Crystal & Symmetry & Method & Result & measured \\
\hline
intermetallic Pt3Ag5 & #12 & DFT-r2SCAN & plasma energy ħω_p 5.28 eV; rms band velocity at the Fermi level 5.52 ×10⁵ m/s; figure of merit ρ0λ 11.1 ×10⁻¹⁶ Ω m²; minimum plasma frequency 4.54 eV; maximum Drude plasma frequency 6.23 eV; ρ0λ along the best axis 7.95 ×10⁻¹⁶ Ω m² & - \\
K3Cu3Th2S7 & Cmcm & DFT-r2SCAN & volume per atom 23.7 Å^3/atom & K3Cu3Th2S7 (Pbcn): volume 23.32 Å³/atom (273 K, diffraction) \\
intermetallic Ca6Ag3Zn & #11 & DFT-r2SCAN & shortest Ag–Ag bond length 2.85 Å; Ag–Zn nearest-neighbor distance 2.87 Å; Ca–Ag nearest-neighbor distance 3.00 Å & - \\
Li2CuP4O12 & #2 & r²SCAN shifted to the HSE06 gap & threshold energy for direct absorption of 1 per micrometer 4.75 eV; theoretical offset of the absorption onset above the band gap 0.40 eV; threshold energy for direct absorption of 10 per micrometer 5.16 eV; optical absorption coefficient for vertical transitions at a wavelength of 589 nm 0.00 per μm; photovoltaic efficiency limit of a 0.5 μm film from direct optical transitions 0.0 % & - \\